With PET-OMAD-S (machine-learned potential), we obtain for zirconia [P42/nmc, No. 137] (remark: without LO-TO splitting) a highest optical phonon frequency at Γ of 632 cm⁻¹. In the lab, ZrO2 (P42/nmc) shows a highest zone-centre phonon of 648 cm⁻¹ (tetragonal, powder, Raman spectroscopy).

With MACE-MPA-0 (machine-learned potential), we obtain for zinc silicon nitride [P3m1, No. 156] (at 3 GPa) (remark: without LO-TO splitting) a highest optical phonon frequency at Γ of 979 cm⁻¹.

With DFT (r2SCAN), we obtain for ruthenium monosilicide [P213, No. 198] (on the lattice of FeSi) (remark: without LO-TO splitting) a highest optical phonon frequency at Γ of 577 cm⁻¹.

Calculations on TaNbC [P3m1, No. 156] with PET-OMAD-S (machine-learned potential) (remark: without LO-TO splitting) yield a highest optical phonon frequency at Γ of 652 cm⁻¹.